Calculated properties

| formula | symmetry | case | experimental value | functional | remark | top optical phonon [cm⁻¹] |
|---|---|---|---|---|---|---|
| Ag3AuS2 | R32, no. 155 | - | - | PBEsol | without LO-TO splitting | 344 |
| Cs4AuCuAs2 | C2/m, no. 12 | [100] axis strained uniaxially by +1.5% | - | r²SCAN | without LO-TO splitting | 261 |
| tetragonal AgInSe2 | - | ε_biax = +1% in the (110) plane | unstrained AgInSe2 (I-42d): highest zone-centre phonon = 219 cm⁻¹ (single crystal, polarised far-infrared reflectivity at room temperature) | HSE06 | without LO-TO splitting | 206 |
| MgHfZn2 | Fm-3m, no. 225 | - | - | PBEsol | without LO-TO splitting | 256 |
| AuHg2InTe4 | I-42m | - | - | PBEsol | without LO-TO splitting | 161 |
| Ni4HgSb | C2/m, no. 12 | - | - | MACE-MPA-0 (machine-learned potential) | without LO-TO splitting | 185 |
| Ti4LiCu | Cmmm, no. 65 | - | - | HSE06 | without LO-TO splitting | 468 |
| CaCuTeF | P4/nmm, no. 129 | ε_biax = -0.75% in the (001) plane | - | r²SCAN | without LO-TO splitting | 296 |
| Mn2Ge | P63/mmc, no. 194 | ε_biax = -1% in the (0001) plane | - | SevenNet-0 (machine-learned potential) | without LO-TO splitting | 240 |
| Ti2CoAl | F-43m, no. 216 | - | - | SevenNet-0 (machine-learned potential) | without LO-TO splitting | 274 |
| In4AlAs4Sb | R3m, no. 160 | - | - | r²SCAN | without LO-TO splitting | 354 |
| Pb3SnS4 | C2/m | +1.5% biaxial strain in the (001) plane, other dimensions held | - | PBEsol | without LO-TO splitting | 225 |
| CaMgS2 | R-3m | - | - | r²SCAN | without LO-TO splitting | 318 |
| Cd2Si2PSbAs2 | C2, no. 5 | uniaxially strained by +2% along [010], zero transverse strain | - | r²SCAN | without LO-TO splitting | 436 |
| W2IrCu | I4/mmm, no. 139 | - | - | HSE06 | without LO-TO splitting | 225 |
| MgPtZn | Amm2, no. 38 | - | - | PET-MAD-S 1.6 (machine-learned potential) | without LO-TO splitting | 316 |
| In2AlP2As | I-4m2 | -1.6% biaxial strain in the (001) plane | - | PBEsol | without LO-TO splitting | 404 |
| NiAg2In | I4/mmm | on the lattice of AuAg2In | - | HISS | doubtful; without LO-TO splitting | 136 |
| InAl3P3Sb | Pmm2 | - | - | HSE06 | without LO-TO splitting | 434 |
| Nb2MoCo | P4/mmm, no. 123 | - | - | SevenNet-l3i5 (machine-learned potential) | without LO-TO splitting | 217 |
| ε-FeSi | P213 | +1% biaxial strain in the (001) plane | unstrained FeSi (cubic B20, P213): highest zone-centre phonon = 454 cm⁻¹ (single crystal, 4 K, far-infrared reflectivity) | PET-MAD-S 1.6 (machine-learned potential) | without LO-TO splitting | 461 |
| PtNiS4 | C2/m, no. 12 | - | - | r2SCAN+D3(BJ) | without LO-TO splitting | 369 |
| Sc3ZrCu2 | P4/mmm, no. 123 | ε_biax = -2.4% in the (001) plane | - | PBEsol | without LO-TO splitting | 216 |
| HfAlSi | Fdd2 | - | - | PET-OMAD-S (machine-learned potential) | without LO-TO splitting | 325 |
| Fe2CoPtNi2 | P4mm, no. 99 | ε_biax = -2.4% in the (110) plane | - | PET-OMat-S (machine-learned potential) | without LO-TO splitting | 281 |
| TiN | P-62m, no. 189 | - | - | SevenNet-0 (machine-learned potential) | without LO-TO splitting | 577 |
| HfSi3C4 | P-4m2, no. 115 | - | - | GFN1-xTB (tight binding) | without LO-TO splitting | 723 |
| ScPt2Si2 | I4/mmm, no. 139 | - | - | r²SCAN | without LO-TO splitting | 519 |
| MgCu2GeSeTe3 | Cm | - | - | PET-MAD-S 1.6+D3(BJ) (machine-learned potential) | without LO-TO splitting | 286 |
| LaAu2Zn2 | I4/mmm, no. 139 | [001] axis strained uniaxially by +0.5% | - | HSE06 | without LO-TO splitting | 157 |
| Al3BP3As | Pmm2, no. 25 | ε_biax = +0.5% in the (001) plane | - | r²SCAN | without LO-TO splitting | 632 |
| NaTl2NbSe4 | I-42m | - | - | PBEsol | without LO-TO splitting | 308 |